First-principles data

[r2SCAN] SnC (tin carbide) (space group P42/mnm, tetragonal), under uniaxial strain of -0.5% in the [001] direction (remark: without LO-TO splitting): top optical phonon = 698 cm⁻¹
[SevenNet-0 (machine-learned potential)] Ba3MgO (space group Pm-3m, cubic), (001) plane strained biaxially by +1%: energy relative to the unstrained cell = 0.920 meV/atom, mean in-plane stress, positive in tension = 0.404 GPa
[r2SCAN+D3(BJ)] beta-vanadium pentoxide (space group P21/m, monoclinic), (001) plane strained biaxially by +2.4%: lowest optical phonon at the zone centre (negative if imaginary) = 80.06 cm⁻¹
[HSE12] Cu2GeS3 (space group Imm2) (remark: doubtful): computed band gap = 1.13 eV [measured: Cu2GeS3 (Cc): band gap = 1.59 eV (exciton photoluminescence)]
[MACE-MPA-0 (machine-learned potential)] Fe3CoNi2 (space group P4/mmm, tetragonal): energy of formation = -0.01 eV per atom
[PBEsol] LiAlSiSe4 (space group I-4): bulk modulus = 30 GPa
[WC] AlTaW4 (space group Cmmm, orthorhombic) (remark: doubtful: it includes the strain energy of another functional's geometry): energy of formation = 0.02 eV per atom
[r2SCAN+rVV10] Pd2PtCu (space group P4/mmm, tetragonal): volume = 14.1 Å³ per atom
[r2SCAN+D4] Cs2K3LiF6 (space group C2, monoclinic): computed band gap = 6.04 eV
[SG4] Zr4AlC2As (space group P-6m2, hexagonal): energy of formation = -0.88 eV per atom
[r2SCAN] Rb2SrMgSb2 (space group P-4m2, tetragonal) (remark: doubtful): hole mass (harmonic mean over directions) = 2.405 m_e
[LDA] CaIn2Sn2 (space group P-3m1, trigonal): density of states within about 0.2 eV of the Fermi level = 0.275 states/eV per atom
[r2SCAN] Rb2Zn2OSe2 (space group C2/m, monoclinic), under uniaxial strain of +2% in the [100] direction, other dimensions fixed: static permittivity = 9.6
[r2SCAN] Na2ThBr2I4 (space group C2/m, monoclinic) (remark: without LO-TO splitting): top optical phonon = 180 cm⁻¹
[PET-OMat-S (machine-learned potential)] Cd5MgSTe5 (space group P3m1, trigonal): lowest optical phonon at the zone centre (negative if imaginary) = 18.83 cm⁻¹, mean lattice thermal conductivity at 300 K = 2.561 W/(m K), lattice thermal conductivity across the c axis at 300 K = 2.709 W/(m K), lattice thermal conductivity along the c axis at 300 K = 2.265 W/(m K), mean lattice thermal conductivity at 300 K with a single isotope of each element = 2.591 W/(m K)
[PBEsol+D3(BJ)] Sr2C3 (space group Pnnm, orthorhombic): mean electron mass = 0.64 electron masses
[r2SCAN] Zn6Se5S (space group P31m, trigonal): energy of formation = -0.87 eV per atom
[PET-OMat-S (machine-learned potential)] Al2AsSb (space group R3m, rhombohedral): elastic constant C44 = 28.77 GPa, Poisson's ratio (Hill average) = 0.262, Vickers hardness (empirical estimate) = 4.803 GPa, longitudinal speed of sound in a polycrystal = 5.041 km/s, transverse speed of sound in a polycrystal = 2.863 km/s, elastic Debye temperature = 316.6 K
[r2SCAN+SOC] BaSnF6 (barium hexafluorostannate) (space group R-3m, rhombohedral), under uniaxial strain of -2% in the [11-20] direction: volume = 15.0 Å³ per atom
[HSE06] Mg2Ge2P3As (space group C2, monoclinic): mean distance from Mg to its 4 nearest neighbours = 2.560 Å
[HISS+SOC] Hf2PSe2 (space group R-3m): density of states within about 0.2 eV of the Fermi level = 0.237 states/eV per atom
[HSEsol] InGaB2As3Sb (space group Cm, monoclinic) (remark: doubtful): computed smallest direct gap = 0.336 eV
[r2SCAN] AlCu (space group P21/m, monoclinic): density of states within about 0.4 eV of the Fermi level = 0.251 states/eV per atom, Drude plasma energy (mean over directions) = 8.178 eV, resistivity times mean free path, ρλ (mean over directions) = 8.968 10⁻¹⁶ Ω m²
[TASK] ZrPdSn (space group F-43m, cubic), (111) plane strained biaxially by +1%: computed band gap = 0.54 eV